Ti3PtSe6 (R-3), neutral Ti vacancy (site 2 of 2), 30-atom cell
functional: rev-vdW-DF2
electronic density of states near the Fermi level (within about 0.4 eV): 0.547 states/eV per atom

plutonium arsenide (Fm-3m, No. 225)
functional: r2SCAN meta-GGA
volume per atom: 25.7 Å³ per atom

Zn7Pd2Sc3 (C2/m, No. 12), neutral scandium monovacancy (15-fold site), calculated in a cell of 36 atoms
functional: DFT (PBEsol)
electronic density of states near the Fermi level (within about 0.4 eV): 0.661 states/eV per atom

Zn2Cd2Se3Te (Pm, No. 6), phosphorus substitutional on selenium (site 5 of 6), 1 in every 12 substituted
functional: r2SCAN meta-GGA
remark: doubtful: the moment doesn't fit the electron count, so bands are partly filled on this k-mesh
total spin moment per cell: 0.556 μB
highest spin moment of any atom: 0.155 μB

Ti4SiC2S (P-6m2)
functional: PET-OMAD-S (machine-learned potential)
elastic stiffness constant C44: 159.6 GPa
Hill-averaged Poisson ratio: 0.213
longitudinal wave velocity of the polycrystalline aggregate: 8.495 km/s
S-wave velocity of the polycrystalline material: 5.130 km/s
elastic Debye temperature θD: 730.4 K

ZnCdSe2 (100) surface (Pmn21, No. 31), 4.1 Å thick film
functional: HSE06 hybrid DFT
computed direct gap Eg,dir: 3.324 eV
observed: bulk ZnCdSe2 (alloy, F-43m): band gap = 2.1 eV (experimental value quoted from Adachi's 2009 compilation)

Pb8S5SeTe2 (P2/m, No. 10), neutral selenium-on-lead antisite defect (next to 4 S and 2 Te), 32-atom cell, chemical potentials of the pure elements
functional: mBEEF
remark: doubtful: it includes the strain energy of another functional's geometry
energy of formation: 1.69 eV

AgPt2Se3 (P-3m1, No. 164), neutral selenium-on-platinum antisite defect (6-fold site), 36-atom cell, chemical potentials of the pure elements
functional: r2SCAN meta-GGA
energy of formation: 1.30 eV

Hg3Cd4S6Se (P1, No. 1), tellurium substitutional on sulfur (site 6 of 6), 1 in every 12 substituted
functional: r²SCANh
computed max. energy gap near EF: 1.000 eV
computed highest occupied to lowest unoccupied eigenvalue gap: 1.000 eV

MoTaV2S8 (P-6m2, No. 187), chlorine substitutional on sulfur (site 4 of 4), 1 in every 24 substituted
functional: rVV10
substitution energy E_sub: -0.59 eV

Ti2Pt2Se7Te (Pm), neutral Pt-on-Ti antisite (site 2 of 2), 24-atom cell, from the pure elements
functional: MACE-MPA-0 (machine-learned potential)
remark: doubtful: it includes the strain energy of another functional's geometry
energy of formation: 2.72 eV

Zn4HgSeTe4 (11-20) surface (R3m, No. 160), 4.3 Å thick film
functional: HSE06 hybrid DFT
γ_surf: 0.16 J/m2

Ni7Ge2Si (100) surface (I4/mmm, No. 139), 7.2 Å thick film
functional: DFT-LDA
work function φ: 4.66 eV

CmO2 (Fm-3m, No. 225)
functional: r2SCAN meta-GGA
remark: doubtful
electronic density of states near the Fermi level (within about 0.2 eV): 0.579 states/eV per atom
average vF: 2.053 10⁵ m/s
spin polarization near EF: 100 %

Pt2SnSe6 (P-31m, No. 162), two-dimensional crystal, 2L
functional: DFT-LDA
computed Eg: 1.14 eV

bismuth(III) sulfide (R-3c, No. 167)
functional: HSE12
computed Eg: 1.95 eV
observed: Bi2S3 (orthorhombic, Pnma): band gap = 1.3 eV

NiCoP (P4/nmm, No. 129)
functional: DFT (PBEsol)
volume per atom: 10.5 Å³ per atom

Pb2MgSe3 (P-3m1, No. 164)
functional: DFT (PBEsol)
volume per atom: 25.7 Å³ per atom

TlMgCsCl6 (P312, No. 149), selenium substitutional on chlorine, 1 in every 18 substituted
functional: r2SCAN meta-GGA
computed max. energy gap near EF: 3.089 eV
computed highest occupied to lowest unoccupied eigenvalue gap: 1.060 eV

Sn2AgBa2 (C2/m, No. 12)
functional: DFT (PBEsol)
electronic density of states near the Fermi level (within about 0.4 eV): 0.583 states/eV per atom

BiY2Te (R-3m, No. 166), neutral interstitial oxygen atom, 28-atom cell, chemical potentials of the pure elements
functional: DFT (PBEsol)
energy of formation: -3.97 eV

GaAgSc (Immm, No. 71)
functional: r²SCAN+D3(BJ)-ATM
ΔEf: -0.45 eV/atom

NiFr2O2 (I4/mmm, No. 139), nitrogen substitutional on oxygen, 1 in every 10 substituted
functional: r2SCAN meta-GGA
computed max. energy gap near EF: 0.951 eV
computed highest occupied to lowest unoccupied eigenvalue gap: 0.000 eV

Sb3AsS6 (P21/m)
functional: optB86b-vdW
computed direct gap Eg,dir: 0.461 eV

Al2In3N4As (11-20) surface (R3m, No. 160), 3.5 Å thick film
functional: HSE06 hybrid DFT
computed Eg: 2.48 eV

Ge5S2Se2Te (Cm, No. 8)
functional: r2SCAN meta-GGA
computed max. energy gap near EF: 0.218 eV
computed highest occupied to lowest unoccupied eigenvalue gap: 0.218 eV

Zn2Cd3Se2Te3 (Cm, No. 8), indium substitutional on cadmium (next to 4 Se), 1 in every 9 substituted
functional: HSE06 hybrid DFT
remark: doubtful
total spin moment per cell: 0.500 μB
highest spin moment of any atom: 0.131 μB

Pd2Ti (I4/mmm, No. 139)
functional: rMS-RPBEl
electronic density of states near the Fermi level (within about 0.4 eV): 0.624 states/eV per atom

BiZr (P4/nmm, No. 129), neutral interstitial carbon atom, in the zirconium-rich limit, using a cell of 32 atoms
functional: optB88-vdW
remark: doubtful: it includes the strain energy of another functional's geometry
energy of formation: 1.02 eV

ThPo2Br2 (001) surface (C2/m, No. 12), 13.5 Å thick film
functional: HSE06 hybrid DFT
remark: doubtful: the gap is so narrow that the bands may be crossed or inverted
computed direct gap Eg,dir: 0.298 eV

LaRh2Si2N (I4/mmm), (100) surface, 4.0 Å film
functional: WC
remark: doubtful: it includes the strain energy of another functional's geometry
γ_surf: 1.84 J/m2

NbZr3C2N2 (11-20) surface (P-6m2, No. 187), 6.3 Å thick film
functional: DFT (PBEsol)
work function φ: 3.60 eV